CaMg<sub>2</sub>Ni<sub>9</sub> (R-3m, No. 166)
functional: r2SCAN meta-GGA
largest atom-resolved magnetic moment: 0.55 μB
saturation magnetic polarisation J<sub>s</sub>: 0.29 T
magnitude of the spin polarisation P at the Fermi energy: 49 %
energy gain of the FM state over the most stable alternative spin configuration: 18 meV per magnetic atom

Lu<sub>15</sub>TaW<sub>7</sub>TcO<sub>48</sub> (P1, No. 1)
functional: r2SCAN meta-GGA
largest atom-resolved magnetic moment: 1.71 μB

Hg<sub>7</sub>Zn<sub>8</sub>MnSe<sub>8</sub>S<sub>8</sub> (R3m, No. 160)
functional: r²SCAN+rVV10
largest atom-resolved magnetic moment: 4.18 μB
saturation magnetic polarisation J<sub>s</sub>: 0.00 T
energy gain of the FM state over the most stable alternative spin configuration: -8 meV per magnetic atom

Ti<sub>6</sub>ZnSb (P-6m2, No. 187)
functional: r²SCAN+rVV10
remark: the magnetic order is undecided
largest atom-resolved magnetic moment: 0.32 μB
saturation magnetic polarisation J<sub>s</sub>: 0.00 T
magnitude of the spin polarisation P at the Fermi energy: 0.00 %
energy gain of the FM state over the most stable alternative spin configuration: -1 meV per magnetic atom

FeAl<sub>31</sub>O<sub>48</sub> (P1, No. 1)
functional: r2SCAN meta-GGA
remark: the magnetic order is undecided
largest atom-resolved magnetic moment: 3.87 μB
saturation magnetic polarisation J<sub>s</sub>: 0.09 T
energy gain of the FM state over the most stable alternative spin configuration: 0.0 meV per magnetic atom

V<sub>8</sub>FeNi<sub>7</sub>Cu<sub>8</sub> (Pm, No. 6)
functional: r2SCAN meta-GGA
largest atom-resolved magnetic moment: 2.12 μB
saturation magnetic polarisation J<sub>s</sub>: 0.00 T
magnitude of the spin polarisation P at the Fermi energy: 0.00 %
energy gain of the FM state over the most stable alternative spin configuration: -14 meV per magnetic atom

FePd (C2/m)
functional: r2SCAN meta-GGA
largest atom-resolved magnetic moment: 3.23 μB
saturation magnetic polarisation J<sub>s</sub>: 1.44 T
magnitude of the spin polarisation P at the Fermi energy: 65 %
energy gain of the FM state over the most stable alternative spin configuration: 21 meV per magnetic atom
lab value: FePd (L1_0, P4/mmm): saturation magnetisation 1.382 T (298 K); FePd (P4/mmm): ordered moment 3.01 μB (powder, for Fe, neutron diffraction at room temperature)

Sr<sub>7</sub>LaCu<sub>4</sub>(CO<sub>4</sub>)(AsO<sub>4</sub>)<sub>7</sub> (Pm, No. 6)
functional: r²SCAN+U
largest atom-resolved magnetic moment: 0.71 μB
saturation magnetic polarisation J<sub>s</sub>: 0.00 T
energy gain of the FM state over the most stable alternative spin configuration: -10.8 meV per magnetic atom

Li<sub>2</sub>VF<sub>6</sub> (C2/m, No. 12)
functional: r2SCAN meta-GGA
remark: the magnetic order is undecided
largest atom-resolved magnetic moment: 0.77 μB
saturation magnetic polarisation J<sub>s</sub>: 0.12 T
energy gain of the FM state over the most stable alternative spin configuration: 0.0 meV per magnetic atom

Ta<sub>2</sub>Co<sub>3</sub>Al (R-3m, No. 166)
functional: r2SCAN meta-GGA
largest atom-resolved magnetic moment: 1.26 μB
saturation magnetic polarisation J<sub>s</sub>: 0.24 T
magnitude of the spin polarisation P at the Fermi energy: 0.00 %
energy gain of the FM state over the most stable alternative spin configuration: -10 meV per magnetic atom

Sr<sub>6</sub>Mn<sub>2</sub>TiGe<sub>3</sub>O<sub>18</sub> (P4mm, No. 99)
functional: r2SCAN meta-GGA
largest atom-resolved magnetic moment: 2.42 μB
saturation magnetic polarisation J<sub>s</sub>: 0.00 T
energy gain of the FM state over the most stable alternative spin configuration: -69 meV per magnetic atom

Sm<sub>3</sub>Fe<sub>4</sub>Ge<sub>13</sub> (P4<sub>2</sub>/mmc, No. 131)
functional: r2SCAN meta-GGA
remark: 4f moments left out
largest atom-resolved magnetic moment: 1.34 μB
saturation magnetic polarisation J<sub>s</sub>: 0.00 T
magnitude of the spin polarisation P at the Fermi energy: 0.00 %
energy gain of the FM state over the most stable alternative spin configuration: -25 meV per magnetic atom

EuBr2 (Pa-3)
functional: r²SCAN+rVV10
remark: the magnetic order is undecided
largest atom-resolved magnetic moment: 6.90 μB
saturation magnetic polarisation J<sub>s</sub>: 0.81 T

HgNb<sub>2</sub>S<sub>4</sub> (R-3m, No. 166)
functional: r²SCAN+rVV10
remark: the magnetic order is undecided
largest atom-resolved magnetic moment: 0.32 μB
saturation magnetic polarisation J<sub>s</sub>: 0.00 T
magnitude of the spin polarisation P at the Fermi energy: 0.00 %
energy gain of the FM state over the most stable alternative spin configuration: -0.4 meV per magnetic atom

AlCrTa<sub>2</sub>O<sub>8</sub> (Cmm2, No. 35)
functional: PBE0
largest atom-resolved magnetic moment: 2.45 μB
saturation magnetic polarisation J<sub>s</sub>: 0.00 T
energy gain of the FM state over the most stable alternative spin configuration: -1 meV per magnetic atom

PuV2O7 (Pa-3)
functional: r2SCAN meta-GGA
remark: the magnetic order is undecided
largest atom-resolved magnetic moment: 3.49 μB
saturation magnetic polarisation J<sub>s</sub>: 0.24 T
energy gain of the FM state over the most stable alternative spin configuration: 0.0 meV per magnetic atom